Relaxed structures from a DFT study of interstitial Fe in CdSe (P63mc)

They can include metastable forms and reference structures, such as a clean host or a free molecule. Learned potentials proposed many of the starting structures, and made any amorphous part.

A periodic cell (Cd24FeSe24, charge +2, atomic moments summing to 3.8 μB), relaxed in r2SCAN+rVV10 with forces of up to 0.10 eV/Å left:
49
Lattice="8.6326 0 -7.0431 -4.3163 7.476 -7.0431 4.3163 7.476 7.0431" pbc="T T T"
Fe 4.329 7.515 -13.061
Se 4.357 4.906 -7.871
Se 2.064 8.7 -7.876
Se 6.467 8.789 -7.883
Cd 4.355 2.411 -6.96
Cd 2.241 6.223 -7.014
Cd 6.404 6.306 -7.006
Cd -0.107 9.932 -6.982
Cd 4.244 9.9 -7.015
Cd 8.649 9.989 -6.979
Se 8.626 2.33 -4.512
Se -2.313 6.334 -4.516
Se 6.678 13.81 -4.505
Se 6.45 6.185 -4.385
Se 2.145 6.29 -4.393
Se 0.058 10.01 -4.352
Se 4.397 9.98 -4.392
Se 4.244 2.501 -4.327
Se 8.679 9.898 -4.34
Cd 8.621 4.933 -3.609
Cd -0.032 5.048 -3.64
Cd 4.412 12.487 -3.63
Cd 4.269 5.003 -3.483
Cd 6.505 8.671 -3.485
Cd 2.228 8.771 -3.49
Cd 0.069 12.493 -3.477
Cd 2.093 1.262 -3.437
Cd 6.383 1.311 -3.437
Cd 10.828 8.655 -3.44
Cd -2.06 8.796 -3.446
Cd 8.659 12.338 -3.433
Se 8.455 4.872 -0.963
Se -0.031 5.246 -0.99
Se 4.506 12.374 -0.979
Se 2.172 8.786 -0.852
Se 4.242 4.933 -0.845
Se 6.529 8.675 -0.847
Se 0.009 12.532 -0.792
Se 1.971 1.174 -0.738
Se 10.922 8.637 -0.737
Cd -0.039 2.865 -0.115
Cd 10.565 6.031 -0.112
Cd 2.397 13.53 -0.132
Cd 6.374 6.203 0.035
Cd 2.188 6.312 0.035
Cd 4.377 9.91 0.03
Se 2.178 6.178 2.683
Se 6.538 6.267 2.681
Se 4.276 9.999 2.683

A periodic cell (Cd24FeSe24, charge +4), relaxed in r2SCAN+rVV10 with forces of up to 0.13 eV/Å left:
49
Lattice="8.6326 0 -7.0431 -4.3163 7.476 -7.0431 4.3163 7.476 7.0431" pbc="T T T"
Fe 5.102 7.918 -12.348
Se 3.127 6.774 -11.932
Cd 4.465 4.941 -10.502
Se 1.946 8.728 -7.957
Se 4.254 4.954 -7.929
Se 6.316 8.698 -7.801
Cd 8.229 2.688 -7.089
Cd 2.2 6.298 -7.056
Cd 4.105 9.937 -7.076
Cd 6.359 6.202 -7.015
Cd -0.26 9.835 -6.983
Cd 8.528 9.847 -6.99
Se 4.413 2.566 -4.473
Se 4.454 9.963 -4.46
Se 8.891 2.464 -4.378
Se 6.485 6.223 -4.391
Se 2.241 6.307 -4.437
Se 8.641 10.014 -4.391
Se 0.291 10.066 -4.438
Se -2.034 6.483 -4.343
Cd 6.487 1.347 -3.489
Cd 4.333 5.019 -3.495
Cd 2.357 8.729 -3.453
Cd 6.548 8.705 -3.464
Cd 0.321 4.935 -3.421
Cd 8.686 5.278 -3.423
Cd 3.965 12.21 -3.354
Cd -1.665 9.028 -3.193
Se 10.616 8.728 -0.971
Se -0.037 12.275 -0.973
Se 4.199 4.81 -0.884
Se -0.057 5.091 -0.86
Se 2.082 8.703 -0.853
Se 8.596 4.947 -0.849
Se 6.353 8.607 -0.847
Se 4.397 12.402 -0.824
Se 1.707 0.988 -0.32
Cd 10.808 6.203 -0.307
Cd 6.351 6.089 -0.082
Cd 8.469 9.924 -0.079
Cd 2.188 6.23 -0.015
Cd 4.239 9.889 0.007
Cd 2.133 13.27 0.002
Se 2.231 6.239 2.614
Se 6.561 6.28 2.584
Se 4.287 10.029 2.667
Cd 6.525 8.808 3.069
Cd 4.399 5.069 3.463
Cd 2.144 8.725 3.45

A periodic cell (Cd24FeSe24, charge +4, atomic moments summing to 3.7 μB), relaxed in r2SCAN+rVV10:
49
Lattice="8.6326 0 -7.0431 -4.3163 7.476 -7.0431 4.3163 7.476 7.0431" pbc="T T T"
Fe 4.318 7.482 -12.165
Se 4.316 4.959 -7.875
Se 2.146 8.724 -7.875
Se 6.494 8.737 -7.872
Cd 2.188 6.246 -7.035
Cd 6.444 6.25 -7.041
Cd 4.318 9.942 -7.038
Se 8.629 2.316 -4.471
Se -2.31 6.325 -4.47
Se 6.634 13.79 -4.476
Se 4.241 2.534 -4.415
Se 6.442 6.18 -4.422
Se 2.136 6.285 -4.415
Se 8.64 9.877 -4.406
Se 0.082 10.011 -4.414
Se 4.382 9.964 -4.416
Cd 0.133 4.923 -3.497
Cd 4.26 5.012 -3.508
Cd 8.623 5.134 -3.495
Cd 6.477 8.655 -3.505
Cd 2.215 8.753 -3.505
Cd 4.187 12.374 -3.491
Cd 0.051 12.482 -3.52
Cd 6.283 1.336 -3.398
Cd -1.973 8.837 -3.398
Cd 8.636 12.25 -3.402
Se 2.147 1.259 -0.87
Se 8.567 4.93 -0.899
Se 4.304 4.986 -0.889
Se -0.022 5.069 -0.898
Se 2.169 8.731 -0.883
Se 6.476 8.71 -0.885
Se 10.796 8.705 -0.862
Se 4.395 12.436 -0.892
Se 0.014 12.464 -0.861
Cd -0.007 2.584 -0.177
Cd 10.723 6.168 -0.179
Cd 2.241 13.681 -0.179
Cd 4.309 2.523 0.003
Cd 6.444 6.238 -0.011
Cd 2.185 6.254 -0.022
Cd 4.332 9.941 -0.012
Cd 8.622 9.936 0.003
Cd 0.044 9.969 0.012
Se 2.184 6.17 2.621
Se 6.506 6.276 2.63
Se 4.253 9.98 2.628
Cd 2.161 8.643 3.52
Cd 6.419 8.75 3.51

A periodic cell (Cd24FeSe24, atomic moments summing to 2.3 μB), relaxed in r2SCAN+rVV10:
49
Lattice="8.6326 0 -7.0431 -4.3163 7.476 -7.0431 4.3163 7.476 7.0431" pbc="T T T"
Fe 4.395 7.514 -11.498
Cd 4.357 5.006 -10.413
Cd 2.158 8.74 -10.425
Cd 6.517 8.751 -10.386
Se 4.294 4.948 -7.805
Se 2.123 8.729 -7.812
Se 6.502 8.715 -7.782
Cd 2.142 6.228 -6.987
Cd 6.455 6.202 -6.981
Cd 4.311 9.944 -6.989
Se -2.135 6.256 -4.581
Se 8.637 2.497 -4.541
Se 6.517 13.736 -4.545
Se 4.377 2.491 -4.393
Se 2.14 6.24 -4.354
Se 6.474 6.233 -4.35
Se -0.03 9.94 -4.399
Se 4.331 9.99 -4.356
Se 8.638 10.047 -4.376
Cd -0.021 4.974 -3.525
Cd 4.302 4.977 -3.52
Cd 8.643 4.989 -3.515
Cd 6.51 8.741 -3.531
Cd 2.155 8.75 -3.526
Cd 4.362 12.496 -3.543
Se 2.15 1.256 -1.01
Se 10.757 8.695 -0.997
Se 0 12.425 -1.01
Se 8.623 4.928 -0.893
Se -0.055 4.975 -0.902
Se 4.293 4.965 -0.878
Se 2.14 8.72 -0.883
Se 6.478 8.709 -0.887
Se 4.345 12.47 -0.918
Cd -0.03 2.442 -0.15
Cd 10.807 6.207 -0.153
Cd 2.134 13.712 -0.19
Cd 2.121 6.214 -0.064
Cd 6.469 6.209 -0.058
Cd 4.313 9.968 -0.07
Cd 4.238 2.48 0.01
Cd 8.651 9.903 0.016
Cd 0.032 10.012 0.037
Se 2.145 6.212 2.58
Se 6.518 6.232 2.584
Se 4.311 9.987 2.574
Cd 4.341 4.986 3.391
Cd 2.153 8.717 3.407
Cd 6.487 8.745 3.395

A periodic cell (Cd24FeSe24, charge +1, atomic moments summing to 2.9 μB), relaxed in r2SCAN+rVV10 with forces of up to 0.12 eV/Å left:
49
Lattice="8.6326 0 -7.0431 -4.3163 7.476 -7.0431 4.3163 7.476 7.0431" pbc="T T T"
Fe 4.337 7.446 -11.668
Se 4.301 4.975 -7.88
Se 2.151 8.728 -7.876
Se 6.486 8.717 -7.857
Cd 2.147 6.231 -7.03
Cd 6.462 6.212 -7.028
Cd 4.317 9.967 -7.033
Se 8.666 2.418 -4.453
Se -2.141 6.311 -4.467
Se 4.316 2.537 -4.432
Se 2.115 6.245 -4.396
Se 6.466 6.217 -4.396
Se 0.063 10.006 -4.434
Se 4.357 9.967 -4.398
Se 8.65 9.975 -4.414
Se 6.461 13.727 -4.441
Cd 0.025 4.922 -3.503
Cd 4.283 5.016 -3.528
Cd 8.618 5.005 -3.506
Cd 2.194 8.734 -3.528
Cd 6.511 8.711 -3.53
Cd 4.252 12.42 -3.494
Cd 6.367 1.29 -3.433
Cd -1.994 8.816 -3.404
Cd 8.64 12.386 -3.438
Se 2.164 1.264 -0.957
Se -0.03 4.975 -0.883
Se 4.308 4.986 -0.894
Se 8.64 4.963 -0.885
Se 2.149 8.712 -0.894
Se 6.471 8.714 -0.895
Se 10.769 8.713 -0.939
Se 0.001 12.442 -0.94
Se 4.319 12.466 -0.878
Cd -0.013 2.46 -0.103
Cd 10.81 6.229 -0.082
Cd 4.309 9.956 -0.052
Cd 2.139 13.727 -0.116
Cd 4.287 2.503 -0.028
Cd 2.145 6.22 -0.042
Cd 6.474 6.221 -0.049
Cd 8.627 9.938 -0.025
Cd 0.025 9.981 -0.005
Se 2.142 6.185 2.603
Se 6.51 6.256 2.596
Se 4.293 9.958 2.592
Cd 6.476 8.751 3.443
Cd 4.347 5.023 3.459
Cd 2.159 8.678 3.461

A periodic cell (Cd24FeSe24, charge +3, atomic moments summing to 4.4 μB), relaxed in r2SCAN+rVV10:
49
Lattice="8.6326 0 -7.0431 -4.3163 7.476 -7.0431 4.3163 7.476 7.0431" pbc="T T T"
Se 2.169 8.725 -7.962
Se 6.43 8.794 -8.028
Se 4.271 4.924 -7.91
Cd 6.344 6.32 -7.302
Cd 2.128 6.238 -7.092
Cd 8.579 9.993 -7.084
Cd 4.28 9.832 -6.926
Cd 6.576 13.735 -6.904
Fe 8.644 4.979 -5.521
Se 4.325 2.471 -4.456
Se 8.637 2.74 -4.505
Se 6.702 6.127 -4.525
Se 0.023 9.988 -4.455
Se 8.625 9.977 -4.46
Se -2.203 6.254 -4.41
Se 2.22 6.262 -4.425
Se 4.343 9.933 -4.322
Se 6.513 13.768 -4.304
Cd 0.013 4.979 -3.886
Cd 4.347 4.939 -3.643
Cd -2.111 8.758 -3.627
Cd 2.19 1.255 -3.491
Cd 6.466 1.31 -3.532
Cd 2.151 8.742 -3.508
Cd 6.527 8.734 -3.542
Cd -0.016 12.42 -3.524
Cd 8.627 12.434 -3.5
Cd 4.321 12.473 -3.537
Cd 8.647 5.042 -2.823
Se 4.4 4.953 -0.997
Se 10.717 8.634 -0.985
Se 2.205 1.218 -0.86
Se -0.002 4.958 -0.884
Se 6.462 8.681 -0.928
Se 2.125 8.775 -0.873
Se -0.04 12.47 -0.912
Se 4.307 12.45 -0.888
Se 8.617 4.974 -0.36
Cd 2.314 6.284 -0.269
Cd -0.044 2.286 -0.214
Cd 4.337 9.966 -0.05
Cd 4.351 2.495 -0.037
Cd 8.606 9.903 -0.038
Cd 2.144 13.656 -0.033
Cd 6.362 6.302 0.121
Se 1.968 6.102 2.516
Se 4.328 9.903 2.618
Se 6.422 6.242 2.725
Cd 2.119 8.734 3.416

A periodic cell (Cd24FeSe24, charge +3, atomic moments summing to 4.4 μB), relaxed in r2SCAN+rVV10:
49
Lattice="8.6326 0 -7.0431 -4.3163 7.476 -7.0431 4.3163 7.476 7.0431" pbc="T T T"
Cd 4.259 4.967 -10.464
Se 6.329 8.874 -8.006
Se 4.192 4.984 -7.845
Se 2.14 8.737 -7.85
Cd 6.195 6.424 -7.083
Cd 8.532 10 -7.056
Cd 2.012 6.238 -7.017
Cd -0.034 9.941 -7.036
Cd 4.189 9.978 -6.815
Cd 6.442 13.802 -6.795
Fe 8.546 5.067 -5.264
Se 4.298 2.502 -4.403
Se 8.609 2.736 -4.45
Se -2.248 6.181 -4.416
Se 6.62 6.182 -4.424
Se -0.063 10.011 -4.396
Se 8.586 10.01 -4.431
Se 2.14 6.275 -4.348
Se 4.293 9.95 -4.231
Se 6.496 13.833 -4.215
Cd -0.027 4.968 -3.721
Cd 4.305 4.974 -3.599
Cd -2.14 8.632 -3.605
Cd 2.157 1.262 -3.499
Cd 6.503 8.744 -3.495
Cd 10.684 8.761 -3.516
Cd 4.33 12.49 -3.49
Cd 6.429 1.382 -3.41
Cd 2.086 8.76 -3.446
Cd 9.959 4.293 -2.63
Se 4.329 4.928 -0.954
Se -0.219 12.474 -0.971
Se 2.147 1.197 -0.86
Se 10.712 8.702 -0.886
Se 6.428 8.764 -0.878
Se 2.077 8.773 -0.813
Se 4.197 12.459 -0.847
Se -0.122 5.049 -0.696
Se 8.617 5.012 -0.596
Cd -0.033 2.386 -0.185
Cd 2.254 6.264 -0.229
Cd 6.359 6.309 -0.055
Cd 4.276 9.984 0.024
Cd 8.586 9.963 0.017
Cd 2.004 13.638 -0.042
Se 1.98 6.173 2.549
Se 6.516 6.281 2.587
Se 4.268 9.913 2.693
Cd 4.444 5.027 3.44

A periodic cell (Cd24FeSe24, charge +2, atomic moments summing to 3.7 μB), relaxed in r2SCAN+rVV10:
49
Lattice="8.6326 0 -7.0431 -4.3163 7.476 -7.0431 4.3163 7.476 7.0431" pbc="T T T"
Fe 4.282 7.491 -8.271
Se 2.207 8.678 -7.953
Se 6.344 8.69 -7.952
Se 4.286 5.105 -7.945
Cd 1.951 6.128 -6.899
Cd 6.617 6.149 -6.897
Cd 4.27 10.183 -6.909
Se 4.3 2.546 -4.392
Se 8.626 2.546 -4.432
Se -2.165 6.248 -4.434
Se -0.002 9.989 -4.39
Se 8.603 9.988 -4.382
Se 6.445 13.739 -4.428
Se 2.141 6.257 -4.327
Se 6.472 6.272 -4.324
Se 4.288 10.016 -4.333
Cd 6.473 1.287 -3.642
Cd -2.18 8.743 -3.637
Cd 8.613 12.498 -3.634
Cd -0.032 4.995 -3.535
Cd 4.311 5.018 -3.511
Cd 8.656 5.02 -3.532
Cd 2.14 8.755 -3.505
Cd 6.45 8.769 -3.511
Cd 4.288 12.53 -3.535
Se 2.16 1.225 -0.915
Se 0.02 4.967 -0.902
Se 4.324 4.989 -0.881
Se 8.588 5.067 -0.9
Se 2.087 8.696 -0.877
Se 6.418 8.787 -0.881
Se 10.78 8.769 -0.915
Se 4.224 12.435 -0.902
Se -0.08 12.463 -0.92
Cd 0.011 2.478 -0.034
Cd 2.159 6.211 0.009
Cd 6.434 6.297 0.004
Cd 10.757 6.279 -0.028
Cd 4.231 9.957 0.012
Cd 2.079 13.696 -0.035
Cd 4.173 2.562 0.051
Cd 8.612 9.818 0.055
Cd 0.084 10.063 0.061
Se 2.151 6.266 2.634
Se 6.455 6.269 2.631
Se 4.303 10.001 2.636
Cd 4.305 5.024 3.476
Cd 2.159 8.749 3.483
Cd 6.453 8.752 3.485

A periodic cell (Cd24FeSe24, charge +1, atomic moments summing to 2.9 μB), relaxed in r2SCAN+rVV10 with forces of up to 0.12 eV/Å left:
49
Lattice="8.6326 0 -7.0431 -4.3163 7.476 -7.0431 4.3163 7.476 7.0431" pbc="T T T"
Cd 2.218 8.7 -10.55
Se 4.373 4.897 -7.912
Se 2.16 8.71 -7.914
Se 6.46 8.729 -7.938
Cd 4.308 9.988 -7.077
Cd 6.532 13.647 -7.067
Cd -2.211 6.297 -6.976
Cd 6.554 6.301 -6.982
Cd 0.045 10.008 -7.013
Cd 4.474 2.393 -6.913
Cd 2.158 6.311 -6.913
Se 8.665 2.486 -4.384
Se -2.131 6.205 -4.362
Se 6.495 6.197 -4.369
Se 4.341 9.943 -4.437
Se 8.674 9.937 -4.432
Se 0.035 9.969 -4.38
Se 6.537 13.709 -4.427
Se 4.361 2.482 -4.316
Se 2.173 6.237 -4.314
Cd 6.507 8.706 -3.601
Cd 4.389 12.437 -3.615
Cd 2.208 1.222 -3.481
Cd 0.021 4.971 -3.486
Cd 4.332 4.98 -3.484
Cd 8.682 4.972 -3.52
Cd -2.124 8.715 -3.541
Cd 2.192 8.748 -3.5
Cd 8.652 12.409 -3.545
Cd 0.063 12.464 -3.539
Fe 6.448 11.41 -1.129
Se -0.026 4.948 -0.85
Se 4.348 5.02 -0.851
Se 8.644 5.009 -0.88
Se 2.144 8.649 -0.868
Se 10.854 8.66 -0.882
Se 6.5 8.851 -0.919
Se 0.067 12.432 -0.895
Se 4.253 12.363 -0.921
Se 2.213 1.266 -0.845
Cd 0.024 2.46 0.024
Cd 2.139 6.168 0.026
Cd 6.504 6.26 0.008
Cd 0.007 9.944 -0.033
Cd 4.206 9.871 0.139
Se 6.537 6.241 2.637
Se 2.202 6.209 2.658
Se 4.353 9.944 2.731
Cd 2.171 8.69 3.525

A periodic cell (Cd24FeSe24, charge +1, atomic moments summing to 2.9 μB), relaxed in r2SCAN+rVV10 with forces of up to 0.13 eV/Å left:
49
Lattice="8.6326 0 -7.0431 -4.3163 7.476 -7.0431 4.3163 7.476 7.0431" pbc="T T T"
Cd 4.419 4.999 -10.551
Cd 6.33 8.777 -10.447
Se 2.151 8.718 -7.957
Se 4.335 4.981 -7.927
Se 6.467 8.699 -7.847
Cd 2.141 6.221 -7.138
Cd -0.034 9.907 -7.094
Cd 6.484 13.678 -7.062
Cd 8.627 2.423 -7.039
Cd 6.459 6.205 -6.997
Cd 4.286 9.944 -7.028
Cd 8.63 9.937 -6.993
Se 2.267 6.13 -4.455
Fe 0.318 7.428 -4.548
Se 4.309 2.475 -4.433
Se 8.584 2.513 -4.405
Se -1.996 6.297 -4.446
Se 6.527 6.264 -4.362
Se -0.064 9.888 -4.417
Se 4.349 9.956 -4.391
Se 8.69 9.986 -4.36
Se 6.58 13.689 -4.42
Cd 6.455 1.221 -3.555
Cd 4.414 12.458 -3.568
Cd 8.673 4.987 -3.495
Cd 6.521 8.759 -3.486
Cd 0.081 12.463 -3.486
Cd 0.087 4.863 -3.36
Cd 4.515 4.883 -3.441
Cd 2.291 8.774 -3.336
Se 2.135 1.206 -0.921
Se 8.644 4.949 -0.86
Se 6.478 8.698 -0.855
Se 10.786 8.688 -0.878
Se 0.006 12.401 -0.867
Se 4.319 12.428 -0.927
Se -0.004 4.948 -0.769
Se 4.311 4.948 -0.839
Se 2.189 8.707 -0.746
Cd 2.164 13.671 -0.071
Cd 2.165 6.194 0.043
Cd 6.487 6.201 -0.016
Cd 4.366 9.983 0.041
Cd 8.641 9.956 -0.037
Se 6.533 6.178 2.625
Se 2.222 6.175 2.677
Se 4.331 9.943 2.671
Cd 2.184 8.671 3.528
Cd 6.49 8.673 3.483

A periodic cell (Cd24FeSe24, charge +4), relaxed in r2SCAN+rVV10:
49
Lattice="8.6326 0 -7.0431 -4.3163 7.476 -7.0431 4.3163 7.476 7.0431" pbc="T T T"
Cd 4.239 4.967 -10.468
Se 6.32 8.882 -8.01
Se 4.226 4.965 -7.856
Se 2.174 8.749 -7.848
Cd 2.054 6.24 -7.075
Cd 8.531 10.005 -7.084
Cd 6.156 6.463 -7.05
Cd 4.2 9.985 -6.77
Cd 6.431 13.835 -6.753
Fe 8.553 5.07 -5.139
Se -2.302 6.215 -4.457
Se 8.589 10.028 -4.464
Se 4.289 2.476 -4.418
Se 8.586 2.877 -4.419
Se 6.694 6.125 -4.4
Se 2.171 6.256 -4.395
Se -0.031 10.006 -4.439
Cd -0.052 4.934 -4.209
Se 4.323 9.931 -4.193
Se 6.483 13.854 -4.179
Cd 4.297 4.927 -3.602
Cd -2.059 8.636 -3.591
Cd 0.134 12.456 -3.572
Cd 2.151 1.26 -3.486
Cd 2.097 8.734 -3.484
Cd 6.554 8.755 -3.486
Cd 10.659 8.792 -3.52
Cd 4.315 12.49 -3.479
Cd 6.41 1.401 -3.391
Cd 9.94 4.341 -2.536
Se 4.334 4.938 -0.965
Se -0.26 12.483 -0.965
Se 2.154 1.222 -0.86
Se 6.457 8.746 -0.887
Se 10.723 8.704 -0.899
Se 2.05 8.759 -0.854
Se 4.193 12.457 -0.822
Se 8.605 5.027 -0.501
Se -0.123 5.052 -0.367
Cd 2.286 6.282 -0.22
Cd -0.032 2.349 -0.142
Cd 4.273 9.934 -0.065
Cd 1.972 13.657 -0.09
Cd 4.309 2.473 -0.031
Cd 6.347 6.312 -0.021
Cd 8.599 9.95 0.012
Se 1.862 6.144 2.564
Se 6.489 6.278 2.614
Se 4.263 9.832 2.615

A periodic cell (Cd24FeSe24, charge +1, atomic moments summing to 2.9 μB), relaxed in r2SCAN+rVV10:
49
Lattice="8.6326 0 -7.0431 -4.3163 7.476 -7.0431 4.3163 7.476 7.0431" pbc="T T T"
Cd 4.307 4.987 -10.51
Se 4.224 4.951 -7.873
Se 2.116 8.752 -7.886
Se 6.397 8.794 -7.923
Cd 8.581 2.454 -7.087
Cd 6.321 6.308 -7.147
Cd 2.094 6.26 -7.035
Cd 8.578 9.962 -7
Cd 4.244 9.914 -6.896
Cd 6.505 13.747 -6.896
Fe 8.724 4.957 -5.749
Se 4.292 2.492 -4.371
Se 8.626 2.634 -4.362
Se 6.641 6.149 -4.448
Se -2.194 6.271 -4.363
Se 2.237 6.266 -4.384
Se 0.009 9.987 -4.374
Se 8.611 9.988 -4.368
Se 4.344 9.946 -4.274
Se 6.482 13.77 -4.274
Cd 0.032 4.992 -3.811
Cd 4.409 4.989 -3.561
Cd 2.153 1.257 -3.453
Cd 6.474 1.329 -3.48
Cd 6.514 8.649 -3.51
Cd 2.147 8.742 -3.462
Cd 10.746 8.723 -3.522
Cd -2.16 8.777 -3.532
Cd -0.057 12.455 -3.469
Cd 4.318 12.472 -3.472
Cd 8.663 4.997 -3.001
Se -0.139 5.018 -1.043
Se 4.304 4.986 -0.902
Se 6.447 8.706 -0.868
Se 10.745 8.697 -0.87
Se 2.13 1.249 -0.815
Se 2.107 8.732 -0.824
Se -0.069 12.451 -0.833
Se 4.258 12.465 -0.819
Se 8.572 5.013 -0.487
Cd 2.164 6.232 -0.08
Cd 4.279 2.515 0.033
Cd 8.599 9.933 0.037
Cd 4.297 9.959 -0.003
Cd 2.084 13.695 0.027
Cd 6.333 6.294 0.145
Se 2.054 6.187 2.672
Se 4.3 9.92 2.653
Se 6.427 6.231 2.767

A periodic cell (Cd24FeSe24, charge +3, atomic moments summing to 4.4 μB), relaxed in r2SCAN+rVV10:
49
Lattice="8.6326 0 -7.0431 -4.3163 7.476 -7.0431 4.3163 7.476 7.0431" pbc="T T T"
Fe 4.269 7.497 -8.642
Se 4.276 5.188 -7.974
Se 6.28 8.645 -7.986
Se 2.272 8.654 -7.973
Cd 1.929 6.141 -6.908
Cd 6.624 6.146 -6.906
Cd 4.286 10.195 -6.903
Se 8.628 2.508 -4.369
Se 4.236 2.583 -4.405
Se -2.181 6.249 -4.376
Se 8.601 9.919 -4.396
Se 0.056 10.022 -4.409
Se 6.467 13.757 -4.363
Se 6.483 6.249 -4.335
Se 2.122 6.253 -4.339
Se 4.305 10.014 -4.336
Cd 6.384 1.34 -3.684
Cd -2.09 8.776 -3.686
Cd 8.613 12.405 -3.684
Cd -0.029 4.977 -3.507
Cd 8.662 5.011 -3.506
Cd 4.305 5.053 -3.512
Cd 2.167 8.738 -3.511
Cd 6.435 8.736 -3.5
Cd 4.29 12.52 -3.51
Se 2.166 1.213 -0.889
Se 0.032 4.951 -0.874
Se 4.338 5.017 -0.887
Se 8.601 5.084 -0.873
Se 2.086 8.685 -0.886
Se 6.406 8.798 -0.878
Se 10.786 8.786 -0.881
Se 4.203 12.429 -0.88
Se -0.093 12.471 -0.885
Cd 0.027 2.47 0.007
Cd 4.147 2.607 0.036
Cd 2.167 6.215 0.024
Cd 6.443 6.313 0.021
Cd 10.757 6.303 0.012
Cd 8.597 9.824 0.04
Cd 4.217 9.949 0.026
Cd 0.107 10.063 0.05
Cd 2.071 13.692 0.003
Se 2.153 6.245 2.648
Se 6.47 6.269 2.645
Se 4.285 9.995 2.65
Cd 4.319 5.046 3.509
Cd 2.169 8.719 3.512
Cd 6.423 8.741 3.505

A periodic cell (Cd24FeSe24, charge +2, atomic moments summing to 3.7 μB), relaxed in r2SCAN+rVV10:
49
Lattice="8.6326 0 -7.0431 -4.3163 7.476 -7.0431 4.3163 7.476 7.0431" pbc="T T T"
Cd 4.302 4.985 -10.504
Se 6.411 8.788 -7.956
Se 4.252 4.943 -7.867
Se 2.147 8.75 -7.918
Cd 6.334 6.314 -7.191
Cd 2.114 6.263 -7.049
Cd 0.005 9.976 -7.01
Cd 8.564 9.996 -7.025
Cd 4.262 9.855 -6.865
Cd 6.545 13.751 -6.863
Fe 8.542 5.064 -5.56
Se 8.619 2.718 -4.455
Se 4.298 2.479 -4.392
Se 6.631 6.159 -4.409
Se -2.219 6.289 -4.364
Se 2.208 6.272 -4.384
Se 0.005 9.986 -4.382
Se 8.609 9.998 -4.395
Se 4.327 9.946 -4.256
Se 6.485 13.781 -4.255
Cd -0.008 5.008 -3.821
Cd 4.329 4.95 -3.561
Cd 10.732 8.705 -3.588
Cd -2.181 8.805 -3.57
Cd 2.156 1.257 -3.461
Cd 6.49 1.347 -3.508
Cd 6.516 8.724 -3.488
Cd 4.302 12.486 -3.477
Cd 2.134 8.744 -3.447
Cd 8.673 4.96 -2.849
Se -0.03 4.969 -0.928
Se 4.345 4.967 -0.914
Se 6.447 8.694 -0.862
Se 10.71 8.66 -0.93
Se -0.06 12.474 -0.859
Se 2.176 1.234 -0.824
Se 2.108 8.764 -0.812
Se 4.284 12.463 -0.826
Se 8.601 4.983 -0.37
Cd -0.059 2.345 -0.151
Cd 2.244 6.272 -0.133
Cd 8.596 9.922 0.024
Cd 4.315 9.971 0.01
Cd 2.111 13.678 0.018
Cd 6.349 6.291 0.154
Se 1.975 6.133 2.615
Se 4.295 9.93 2.673
Se 6.402 6.236 2.769
Cd 4.245 4.969 3.556

A periodic cell (Cd24FeSe24, charge +3, atomic moments summing to 4.4 μB), relaxed in r2SCAN+rVV10:
49
Lattice="8.6326 0 -7.0431 -4.3163 7.476 -7.0431 4.3163 7.476 7.0431" pbc="T T T"
Fe 4.33 7.495 -12.181
Se 4.31 4.95 -7.868
Se 2.134 8.717 -7.873
Se 6.482 8.731 -7.873
Cd 2.179 6.235 -7.037
Cd 6.433 6.242 -7.043
Cd 4.305 9.935 -7.047
Se 8.642 2.325 -4.462
Se -2.303 6.332 -4.467
Se 6.646 13.8 -4.48
Se 4.252 2.541 -4.405
Se 6.44 6.198 -4.419
Se 2.135 6.296 -4.414
Se 8.651 9.892 -4.406
Se 0.092 10.018 -4.414
Se 4.391 9.978 -4.422
Cd 2.12 1.279 -3.522
Cd 0.153 4.913 -3.492
Cd 4.267 5.024 -3.509
Cd 8.624 5.158 -3.5
Cd 6.49 8.677 -3.508
Cd 2.231 8.766 -3.506
Cd 4.191 12.382 -3.488
Cd 6.297 1.346 -3.398
Cd -1.956 8.84 -3.399
Cd 8.642 12.259 -3.396
Se 2.13 1.241 -0.854
Se 8.563 4.928 -0.901
Se 4.292 4.972 -0.886
Se -0.029 5.062 -0.893
Se 2.163 8.727 -0.883
Se 6.474 8.702 -0.884
Se 10.79 8.698 -0.856
Se 4.388 12.427 -0.89
Se 0.006 12.452 -0.866
Cd -0.024 2.58 -0.172
Cd 10.717 6.159 -0.181
Cd 2.229 13.657 -0.175
Cd 4.29 2.508 -0.001
Cd 2.175 6.249 -0.026
Cd 6.425 6.228 -0.025
Cd 4.323 9.923 -0.018
Cd 8.605 9.921 0.007
Cd 0.031 9.952 0.005
Se 2.192 6.177 2.624
Se 6.519 6.285 2.624
Se 4.269 9.973 2.631
Cd 4.382 5.018 3.513
Cd 2.17 8.658 3.519
